{"compound": "1T-vanadium(IV) telluride", "space_group": "#164", "system": "2D slab, thickness of 2 layers", "method": "PBE", "work function φ [eV]": 4.54, "expt.": "VTe2 (P-3m1): work function = 4.7 eV (film, 1 layer, (001) face, 300 K, synchrotron photoemission)"}
{"compound": "PtNi3", "system": "slab cut parallel to the (111) plane, thickness ~8 Å, Mn replacing the outermost Pt atoms", "method": "PBEsol", "work function φ [eV]": 4.70}
{"compound": "tetragonal CeRuPO (100) surface", "space_group": "#129", "system": "film thickness 6.0 Å", "method": "PBEsol", "work function φ [eV]": 3.75}
{"compound": "E-phase TiNiSi (100) surface", "system": "film thickness 6.1 Å", "method": "PBEsol", "work function φ [eV]": 4.66}
{"compound": "MoPt", "system": "(100) film, about 9 Å thick ({0001} on the underlying hexagonal axes)", "method": "PBEsol", "work function φ [eV]": 5.23}
{"compound": "tetragonal Zr2CN (110) surface", "space_group": "#123", "system": "film thickness 9.3 Å", "method": "AM05", "work function φ [eV]": 2.80}
{"compound": "orthorhombic PdNiGeSi (100) surface", "space_group": "#31", "system": "film thickness 3.4 Å", "method": "r²SCAN", "work function φ [eV]": 4.75}
{"compound": "rhombohedral Ag3Al4 (11-20) surface", "space_group": "#160", "system": "film thickness 4.4 Å", "method": "PBEsol", "work function φ [eV]": 4.49}
{"compound": "orthorhombic chromium diantimonide (CrSb2)", "space_group": "#58", "system": "(001) surface plane, film thickness 7.8 Å", "method": "PBE", "remark": "not the ground state", "work function φ [eV]": 4.15}
{"compound": "TiPtSi2", "system": "slab cut parallel to the (010) plane, slab thickness of about 9 Å, indexed in the ordered cell, Si atoms nearest the surface replaced with Ge", "method": "PBE", "work function φ [eV]": 4.54}
{"compound": "CaGa2", "space_group": "P63/mmc", "system": "(10-10) surface, 3.9 Å film", "method": "LDA", "work function φ [eV]": 3.46}
{"compound": "rhombohedral Ti2CN (11-20) surface", "space_group": "#166", "system": "film thickness 9.0 Å", "method": "PBE", "work function φ [eV]": 3.63}
{"compound": "orthorhombic Pt2GeSi (010) surface", "space_group": "#26", "system": "film thickness 11.9 Å", "method": "PBE", "work function φ [eV]": 4.56}
{"compound": "TiVO4", "space_group": "I-4m2", "system": "(100) surface, 5.7 Å film", "method": "PBE", "work function φ [eV]": 4.72}
{"compound": "orthorhombic Pb3GeSn2 (010) surface", "space_group": "#44", "system": "film thickness 13.9 Å", "method": "r²SCAN", "work function φ [eV]": 4.41}
{"compound": "Au", "system": "(001) film, about 10 Å thick, with Pt for the outermost Au", "method": "LDA", "work function φ [eV]": 6.18}
{"compound": "ThPb", "system": "slab cut parallel to the (11-20) plane, thickness ~9 Å, Sn replacing the outermost Pb atoms", "method": "r²SCAN", "work function φ [eV]": 3.23}
{"compound": "IrCu2Al3", "space_group": "Cmmm", "system": "(100) surface, 8.4 Å film", "method": "PBE", "work function φ [eV]": 4.82}
{"compound": "NbSe2", "space_group": "P63/mmc", "system": "sheet, 2 layers", "method": "PBE+D3(BJ)", "work function φ [eV]": 5.56, "expt.": "NbSe2 (P63/mmc): work function = 5.9 eV"}
{"compound": "SnGeS2Te2", "system": "2D slab", "method": "PBE", "remark": "doubtful", "work function φ [eV]": 5.19}
{"compound": "Hf3Se5Te", "space_group": "Cm", "system": "sheet, 2 layers", "method": "PBE+D3(BJ)", "remark": "doubtful", "work function φ [eV]": 4.99}
{"compound": "tetragonal MoGeSi (110) surface", "space_group": "#107", "system": "film thickness 4.6 Å", "method": "PBEsol", "work function φ [eV]": 4.34}
{"compound": "scandium monoantimonide (ScSb)", "system": "slab cut parallel to the (001) plane, thickness ~12 Å, Y replacing the outermost Sc atoms", "method": "PBEsol", "work function φ [eV]": 4.02}
{"compound": "YPtSb", "space_group": "F-43m", "system": "(110) surface, 13.8 Å film", "method": "LAK", "work function φ [eV]": 3.61}